DFT results

crystal  space group  case  method  remark  result  measured
ZnCdSe$_{2}$  P$\bar{4}$m2  -  DFT (PBEsol)  -  formation energy from the elements -0.60 eV atom⁻¹  -
hexagonal lanthanum sesquioxide  -  -3.6% strain applied along the [0001] axis  PET-MAD-S 1.6 (machine-learned potential)  -  average volume per atom 16.0 Å³/atom  unstrained La2O3 (Ia-3): volume = 18.62 Å³/atom (diffraction)
L12 Ni$_{3}$Ge  -  -  DFT (PBEsol)  -  mean magnitude of the group velocity on the Fermi surface 1.646 10⁵ m/s; free-carrier plasma energy averaged over all directions 1.777 eV; directionally averaged resistivity–mean free path product 25.42 10⁻¹⁶ Ω m²  -
Zn$_{2}$SSe  P3m1  under biaxial strain of -1.5% in the (0001) plane  revPBE+D3(BJ)  -  calculated smallest direct gap 1.690 eV  -
In$_{2}$BP$_{2}$As  I$\bar{4}$m2  -  PET-OMat-S (machine-learned potential)  -  lowest Γ-point phonon frequency excluding acoustic modes (imaginary reported as negative) 32.40 1/cm  -
LiAlSi  F-43m  -2% biaxial strain in the (110) plane  HSE06 hybrid DFT  -  calculated bandgap energy 0.28 eV  -
L12 SnPt$_{3}$  Pm$\bar{3}$m  at 12 GPa  DFT (PBEsol)  -  average volume per atom 15.4 Å³/atom  SnPt3 (Pm-3m) at ambient pressure: volume = 16.00 Å³/atom (diffraction)
TiHfCN  P4/mmm  -  DFT (PBE)  without LO-TO splitting  highest optical phonon frequency at Γ 616 1/cm  -